First-principles data

compound & symmetry & method & result & observed \\
\hline
Cu$_{2}$MnAl Heusler alloy & - & AM05 & ΔH$_{f}$ -0.10 eV atom⁻¹ & - \\
double perovskite tricalcium tungstate & - & rev-vdW-DF2 & volume per atom 12.9 Å³ per atom & volume 12.91 Å³/atom (diffraction) \\
natisite-type Li$_{2}$TiGeO$_{5}$ & - & r2SCAN+rVV10 & cohesive energy (E$_{c}$) 5.51 eV atom⁻¹ & - \\
alpha-antimony(III) telluride & - & r2SCAN+D4 & static dielectric constant ε$_{0}$ 154.0 & static permittivity 36.5 (trigonal, along c) \\
wurtzite-stannite copper zinc silicon sulfide & - & PBE0 & calculated E$_{g}$ 3.35 eV & band gap 2.94 eV (orthorhombic, wurtzite-derived) \\
fluorite-type lutetium dihydride & - & BEEF-vdW & unit-cell parameter a 5.038 Å & a = 5.033 Å (fluorite type) \\
FeSb$_{2}$O$_{4}$ & P4$_{2}$/mbc, tetragonal & vdW-DF-cx & volume per atom 14.8 Å³ per atom & volume 15.60 Å³/atom (diffraction) \\
lutetium mononitride & Fm-3m, cubic & r2SCANh & volume per atom 13.3 Å³ per atom & volume 13.53 Å³/atom (diffraction) \\